Simulation summary

- ordered Cd$_{0.75}$Zn$_{0.25}$Se (P-43m, No. 215): r2SCAN+rVV10 mean linear CTE at room temperature 4.7 ppm/°C, linear thermal expansivity α averaged over the range 300–1000 K 5.1 ppm/°C, direction-averaged linear thermal expansivity at room temperature from a full quasi-harmonic calculation 4.9 ppm/°C, average Gruneisen parameter at room temperature 0.54, thermal pressure coefficient γ$_{V}$ at room temperature 0.79 MPa/K, volumetric expansion from zero-point vibrations relative to the static lattice 0.32 % of volume
- Ta2VO6 (P42/mnm): r2SCAN+U mean linear CTE at room temperature 4.1 ppm/°C, linear thermal expansivity α averaged over the range 300–1000 K 5.2 ppm/°C, direction-averaged linear thermal expansivity at room temperature from a full quasi-harmonic calculation 4.2 ppm/°C, average Gruneisen parameter at room temperature 0.93, thermal pressure coefficient γ$_{V}$ at room temperature 2.5 MPa/K, volumetric expansion from zero-point vibrations relative to the static lattice 0.50 % of volume
- MoPZr (P-62m, No. 189): r2SCAN mean linear CTE at room temperature 6.8 ppm/°C, linear thermal expansivity α averaged over the range 300–1000 K 7.4 ppm/°C, direction-averaged linear thermal expansivity at room temperature from a full quasi-harmonic calculation 7.1 ppm/°C, average Gruneisen parameter at room temperature 1.78, thermal pressure coefficient γ$_{V}$ at room temperature 4.1 MPa/K, volumetric expansion from zero-point vibrations relative to the static lattice 0.38 % of volume
- Ir6Sn5B2 (P-62m): r2SCAN mean linear CTE at room temperature 8.7 ppm/°C, linear thermal expansivity α averaged over the range 300–1000 K 9.3 ppm/°C, direction-averaged linear thermal expansivity at room temperature from a full quasi-harmonic calculation 9.3 ppm/°C, electronic contribution to the thermal expansion coefficient 0.1 ppm/°C, average Gruneisen parameter at room temperature 2.15, thermal pressure coefficient γ$_{V}$ at room temperature 4.9 MPa/K
- chalcopyrite CdP$_{2}$Sn (I-42d, No. 122): r2SCAN+rVV10 mean linear CTE at room temperature 4.6 ppm/°C, linear thermal expansivity α averaged over the range 300–1000 K 5.3 ppm/°C, direction-averaged linear thermal expansivity at room temperature from a full quasi-harmonic calculation 4.7 ppm/°C, average Gruneisen parameter at room temperature 0.62, thermal pressure coefficient γ$_{V}$ at room temperature 0.92 MPa/K, volumetric expansion from zero-point vibrations relative to the static lattice 0.40 % of volume
- 2H-AsIn: r2SCAN+rVV10 mean linear CTE at room temperature 5.0 ppm/°C, linear thermal expansivity α averaged over the range 300–1000 K 5.3 ppm/°C, direction-averaged linear thermal expansivity at room temperature from a full quasi-harmonic calculation 5.1 ppm/°C, average Gruneisen parameter at room temperature 0.63, thermal pressure coefficient γ$_{V}$ at room temperature 0.88 MPa/K, volumetric expansion from zero-point vibrations relative to the static lattice 0.30 % of volume [measured: AsIn (F-43m): linear thermal expansion coefficient 4.52 10⁻⁶/K (298 K), Grüneisen parameter 0.57 (high-temperature value, thermal expansion)]
- Mn7Pd9 (I4/mmm): r2SCAN mean linear CTE at room temperature 12.8 ppm/°C, linear thermal expansivity α averaged over the range 300–1000 K 13.3 ppm/°C, direction-averaged linear thermal expansivity at room temperature from a full quasi-harmonic calculation 13.8 ppm/°C, average Gruneisen parameter at room temperature 2.04, thermal pressure coefficient γ$_{V}$ at room temperature 5.5 MPa/K, volumetric expansion from zero-point vibrations relative to the static lattice 0.45 % of volume
- CdGe$_{2}$MgP$_{4}$ (I-4, No. 82): r2SCAN mean linear CTE at room temperature 5.3 ppm/°C, linear thermal expansivity α averaged over the range 300–1000 K 6.1 ppm/°C, direction-averaged linear thermal expansivity at room temperature from a full quasi-harmonic calculation 5.4 ppm/°C, average Gruneisen parameter at room temperature 0.69, thermal pressure coefficient γ$_{V}$ at room temperature 1.1 MPa/K, volumetric expansion from zero-point vibrations relative to the static lattice 0.48 % of volume
- Nb$_{3}$Se$_{4}$ (P6$_{3}$/m, No. 176): r2SCAN mean linear CTE at room temperature 9.2 ppm/°C, linear thermal expansivity α averaged over the range 300–1000 K 9.8 ppm/°C, direction-averaged linear thermal expansivity at room temperature from a full quasi-harmonic calculation 9.7 ppm/°C, electronic contribution to the thermal expansion coefficient 0.1 ppm/°C, average Gruneisen parameter at room temperature 1.14, thermal pressure coefficient γ$_{V}$ at room temperature 2.0 MPa/K
- Zr4N (Cmce): r2SCAN mean linear CTE at room temperature 5.0 ppm/°C, linear thermal expansivity α averaged over the range 300–1000 K 5.4 ppm/°C, direction-averaged linear thermal expansivity at room temperature from a full quasi-harmonic calculation 5.1 ppm/°C, average Gruneisen parameter at room temperature 0.91, thermal pressure coefficient γ$_{V}$ at room temperature 1.7 MPa/K, volumetric expansion from zero-point vibrations relative to the static lattice 0.29 % of volume
- diamond-cubic Ge (Fd-3m): r2SCAN mean linear CTE at room temperature 6.4 ppm/°C, linear thermal expansivity α averaged over the range 300–1000 K 7.0 ppm/°C, direction-averaged linear thermal expansivity at room temperature from a full quasi-harmonic calculation 6.6 ppm/°C, average Gruneisen parameter at room temperature 0.81, thermal pressure coefficient γ$_{V}$ at room temperature 1.3 MPa/K, volumetric expansion from zero-point vibrations relative to the static lattice 0.38 % of volume [measured: linear thermal expansion coefficient 5.75 10⁻⁶/K (diamond), Grüneisen parameter 0.72 (298 K)]
- chalcopyrite CuAlSe2 (I-42d): r2SCAN mean linear CTE at room temperature 8.8 ppm/°C, linear thermal expansivity α averaged over the range 300–1000 K 9.5 ppm/°C, direction-averaged linear thermal expansivity at room temperature from a full quasi-harmonic calculation 9.2 ppm/°C, average Gruneisen parameter at room temperature 1.06, thermal pressure coefficient γ$_{V}$ at room temperature 1.9 MPa/K, volumetric expansion from zero-point vibrations relative to the static lattice 0.49 % of volume
- IrO$_{6}$Sr$_{4}$ (R-3c, No. 167): r2SCAN mean linear CTE at room temperature 12.5 ppm/°C, linear thermal expansivity α averaged over the range 300–1000 K 13.5 ppm/°C, direction-averaged linear thermal expansivity at room temperature from a full quasi-harmonic calculation 13.3 ppm/°C, electronic contribution to the thermal expansion coefficient -0.1 ppm/°C, average Gruneisen parameter at room temperature 1.60, thermal pressure coefficient γ$_{V}$ at room temperature 3.8 MPa/K
- BaSF (C2/m): r2SCAN mean linear CTE at room temperature 17.8 ppm/°C, direction-averaged linear thermal expansivity at room temperature from a full quasi-harmonic calculation 19.7 ppm/°C, average Gruneisen parameter at room temperature 1.46, thermal pressure coefficient γ$_{V}$ at room temperature 2.4 MPa/K, volumetric expansion from zero-point vibrations relative to the static lattice 0.65 % of volume, mean atomic volume V$_{at}$ (T = 300 K) 23.22 Å^3/atom [measured: volume 22.68 Å³/atom (293 K, diffraction)]
- Cd2ZnSe3 (Imm2): r2SCAN+rVV10 mean linear CTE at room temperature 4.9 ppm/°C, linear thermal expansivity α averaged over the range 300–1000 K 5.3 ppm/°C, direction-averaged linear thermal expansivity at room temperature from a full quasi-harmonic calculation 5.1 ppm/°C, average Gruneisen parameter at room temperature 0.56, thermal pressure coefficient γ$_{V}$ at room temperature 0.84 MPa/K, volumetric expansion from zero-point vibrations relative to the static lattice 0.33 % of volume
- eta-Mn$_{3}$N$_{2}$ (I4/mmm, No. 139): r2SCAN mean linear CTE at room temperature 10.0 ppm/°C, linear thermal expansivity α averaged over the range 300–1000 K 11.4 ppm/°C, direction-averaged linear thermal expansivity at room temperature from a full quasi-harmonic calculation 10.5 ppm/°C, electronic contribution to the thermal expansion coefficient -0.2 ppm/°C, average Gruneisen parameter at room temperature 1.23, thermal pressure coefficient γ$_{V}$ at room temperature 3.9 MPa/K
- Ca$_{5}$P$_{8}$ (C2/m, No. 12): r2SCAN mean linear CTE at room temperature 12.1 ppm/°C, linear thermal expansivity α averaged over the range 300–1000 K 13.0 ppm/°C, direction-averaged linear thermal expansivity at room temperature from a full quasi-harmonic calculation 12.9 ppm/°C, average Gruneisen parameter at room temperature 1.23, thermal pressure coefficient γ$_{V}$ at room temperature 2.0 MPa/K, volumetric expansion from zero-point vibrations relative to the static lattice 0.61 % of volume
- L-FMg$_{2}$N: r2SCAN mean linear CTE at room temperature 10.7 ppm/°C, linear thermal expansivity α averaged over the range 300–1000 K 12.8 ppm/°C, direction-averaged linear thermal expansivity at room temperature from a full quasi-harmonic calculation 11.2 ppm/°C, average Gruneisen parameter at room temperature 1.13, thermal pressure coefficient γ$_{V}$ at room temperature 3.3 MPa/K, volumetric expansion from zero-point vibrations relative to the static lattice 1.09 % of volume
- β-GaSe (P63/mmc): r2SCAN+rVV10 mean linear CTE at room temperature 9.7 ppm/°C, linear thermal expansivity α averaged over the range 300–1000 K 10.1 ppm/°C, direction-averaged linear thermal expansivity at room temperature from a full quasi-harmonic calculation 10.4 ppm/°C, average Gruneisen parameter at room temperature 0.48, thermal pressure coefficient γ$_{V}$ at room temperature 0.75 MPa/K, volumetric expansion from zero-point vibrations relative to the static lattice 0.35 % of volume [measured: GaSe (phase not stated): linear thermal expansion coefficient 10.8 10⁻⁶/K (single crystal, 300 K)]
- quartz (O$_{2}$Si) (P3$_{2}$21, No. 154): r2SCAN mean linear CTE at room temperature 8.1 ppm/°C, linear thermal expansivity α averaged over the range 300–1000 K 10.0 ppm/°C, direction-averaged linear thermal expansivity at room temperature from a full quasi-harmonic calculation 8.2 ppm/°C, average Gruneisen parameter at room temperature 0.48, thermal pressure coefficient γ$_{V}$ at room temperature 0.92 MPa/K, volumetric expansion from zero-point vibrations relative to the static lattice 0.97 % of volume [measured: linear thermal expansion coefficient 13.2 10⁻⁶/K (quartz, polycrystal, 293 to 573 K), Grüneisen parameter 0.67 (α-quartz, 293 K)]
- Cu$_{2}$GdO$_{4}$ (C2/c, No. 15): r2SCAN mean linear CTE at room temperature 6.9 ppm/°C, linear thermal expansivity α averaged over the range 300–1000 K 8.2 ppm/°C, direction-averaged linear thermal expansivity at room temperature from a full quasi-harmonic calculation 7.0 ppm/°C, average Gruneisen parameter at room temperature 1.15, thermal pressure coefficient γ$_{V}$ at room temperature 3.4 MPa/K, volumetric expansion from zero-point vibrations relative to the static lattice 0.67 % of volume
- ZrCuSiP (P4/nmm): r2SCAN mean linear CTE at room temperature 10.0 ppm/°C, linear thermal expansivity α averaged over the range 300–1000 K 10.8 ppm/°C, direction-averaged linear thermal expansivity at room temperature from a full quasi-harmonic calculation 10.5 ppm/°C, average Gruneisen parameter at room temperature 1.75, thermal pressure coefficient γ$_{V}$ at room temperature 4.3 MPa/K, volumetric expansion from zero-point vibrations relative to the static lattice 0.54 % of volume
- Zr5Sn3B (P63/mcm): r2SCAN mean linear CTE at room temperature 8.0 ppm/°C, linear thermal expansivity α averaged over the range 300–1000 K 8.3 ppm/°C, direction-averaged linear thermal expansivity at room temperature from a full quasi-harmonic calculation 8.3 ppm/°C, average Gruneisen parameter at room temperature 1.45, thermal pressure coefficient γ$_{V}$ at room temperature 2.7 MPa/K, volumetric expansion from zero-point vibrations relative to the static lattice 0.30 % of volume
- β-Li$_{3}$O$_{4}$Ta: r2SCAN mean linear CTE at room temperature 18.9 ppm/°C, direction-averaged linear thermal expansivity at room temperature from a full quasi-harmonic calculation 21.0 ppm/°C, average Gruneisen parameter at room temperature 1.62, thermal pressure coefficient γ$_{V}$ at room temperature 5.4 MPa/K, volumetric expansion from zero-point vibrations relative to the static lattice 1.52 % of volume, mean atomic volume V$_{at}$ (T = 300 K) 9.53 Å^3/atom [measured: volume 9.39 Å³/atom (diffraction)]